DFT results

Within DFT (PBEsol), ZnO (F-43m) is found to have an atomic volume of 11.8 A^3/atom. Experiment gives ZnO (P63mc) a volume of 11.90 Å³/atom (298 K, diffraction).
Within PET-MAD-S 1.6 (machine-learned potential), Rb2Sn2H5Br (P4/mmm) (remark: without LO-TO splitting) is found to have a top zone-centre optical mode of 1129 cm-1.
AlNbO4 (P21/c) (at 9 GPa) was studied in DFT (PBEsol), where its cell parameter a equals 4.761 Å, its length of lattice vector b equals 4.811 Å, its c equals 4.772 Å, its volumetric mass density equals 5.591 g/cm^3, its mean nearest-neighbor separation equals 1.890 Å and its smallest first-neighbour distance of oxygen equals 1.842 Å.
HfZrAlN3 (P3m1) was studied in SevenNet-l3i5 (machine-learned potential), where its ΔE_f equals -1.47 eV atom⁻¹.
Within DFT-LDA, TiNbN2 (P3m1) is found to have an atomic volume of 12.1 A^3/atom.
Within DFT (PBEsol), Al2PAs (R3m) (remark: without LO-TO splitting) is found to have a top zone-centre optical mode of 416 cm-1.
Within DFT (PBE), InGaS2 (P-3m1) is found to have a m_h* (harmonic average over directions) of 0.316 m_0.
W2SSe3 (P-6m2) (P-6m2 order with 20% unlike pairs) was studied in GFN1-xTB (tight binding), where its relative energy vs. P3m1 ordering equals 2.333 meV atom⁻¹.